At the MACE-MPA-0 (machine-learned potential) level, monoclinic IrMnS₄ (P2₁/c) shows an E_f of -0.4 eV atom⁻¹.
Measurements on unstrained CsPbBr1.5Cl1.5 (alloy, Pnma) find a band gap of 2.72 eV. According to HSE06@PBE, Cs2Pb2Cl3Br3 (Cm) (-0.8% biaxial strain in the (100) plane) has a theoretical minimum direct energy gap of 1.996 eV.
According to DFT (PBE), monoclinic Al₄P₂AsSb (Cm) has a unit cell dimension a of 13.47 angstrom, a b lattice parameter of 4.058 angstrom, a length of lattice vector c of 7.026 angstrom, a mass per unit volume of 3.217 g/cm3, a ⟨dNN⟩ of 2.436 angstrom and a β (conventional cell) of 100.0 °.
As measured, HfO2 (orthorhombic ferroelectric, Pca21) has a static permittivity of 30 (approximate value, polycrystalline film). According to DFT (PBEsol), o-hafnia (Pca2₁) (+1.6% biaxial strain in the (010) plane) has a static dielectric constant of 23.